DFT results

DFT (PBEsol) predicts that GeSi2N4 [Pm] (+1.5% biaxial strain in the (100) plane) has a theoretical smallest direct gap of 3.318 eV.

HSE06 hybrid DFT gives YScInN3 [P3m1, trigonal] (+3% biaxial strain in the (0001) plane) a theoretical smallest direct gap of 2.964 eV.

rev-vdW-DF2 predicts that Pb3GeO4 [Cm, monoclinic] has a formation energy of -1.2 eV/atom.

DFT-LDA predicts that HfPtSn [F-43m, cubic] (remark: without LO-TO splitting) has a highest zone-center phonon of 177 cm-1.

MACE-MPA-0 (machine-learned potential) predicts that MgInAlO4 [R3m, rhombohedral] (remark: without LO-TO splitting) has a highest zone-center phonon of 670 cm-1.

DFT (PBE) gives YSc2AlN4 [P2/m, monoclinic] a volume of 12 Å³/atom.

DFT (PBE) gives HfZr2TiO8 [Cmm2] (+2.4% biaxial strain in the (001) plane) a longest distance from Hf to its first shell of neighbours of 2.159 Å and a strain normal to the (001) plane of -1.329 %.

CHGNet 0.3.0 (machine-learned potential) gives CuPt-ordered InAs0.5Sb0.5 [R3m, rhombohedral] (-0.75% biaxial strain in the (10-10) plane) an energy relative to the unstrained cell of 0.080 meV/atom and a mean in-plane stress, positive in tension of -0.029 GPa.

DFT (PBE) predicts that paramelaconite (Cu4O3) (-3% biaxial strain in the (001) plane) has a lattice constant a of 5.764 Å, a lattice constant c of 10.16 Å, a density of 5.945 g/cm³, a mean distance to the nearest neighbour of 1.880 Å, a shortest distance from Cu to its first shell of neighbours of 1.850 Å and a longest distance from Cu to its first shell of neighbours of 1.996 Å. Measurements on unstrained Cu4O3 (I41/amd) find a = 5.837, c = 9.932 Å. Measurements on unstrained Cu4O3 (paramelaconite, tetragonal, I41/amd) find a density of 6.04 g/cm³.

DFT (PBEsol) predicts that ordered Sc0.5In0.5N [P4/mmm, tetragonal] (+1.5% uniaxial strain along [001]) has a volume of 12 Å³/atom.

DFT (PBEsol) predicts that V13Co3 [P4/mmm] has a density of 7.125 g/cm³, a mean distance to the nearest neighbour of 2.507 Å, a lattice constant a of 5.783 Å, a lattice constant c of 5.847 Å and a mean distance from the Co site to its 8 nearest neighbours of 2.509 Å.

DFT (PBEsol) predicts that TiNbN2 [Pmm2] has a lowest optical phonon at the zone centre (negative if imaginary) of 222.6 cm⁻¹.

PBE0@PBE predicts that an atomically thin sheet of W3Se5Te (remark: doubtful) has an electron affinity of 2.9 eV.

MACE-MPA-0 (machine-learned potential) predicts that KYSn2O6 [Amm2] (started as Amm2) has a volume of 14 Å³/atom.

DFT (PBE) predicts that V3Hf2Ta3C8 [Pm, monoclinic] (+2% biaxial strain in the (100) plane) (remark: doubtful) has an energy relative to the unstrained cell of 15.85 meV/atom.

WC predicts that HfWO4 [Pmn21] (-1.2% biaxial strain in the (001) plane) has a density of states within about 0.4 eV of the Fermi level of 0.314 states/eV per atom, an energy relative to the unstrained cell of 2.542 meV/atom and a mean in-plane stress, positive in tension of -2.858 GPa.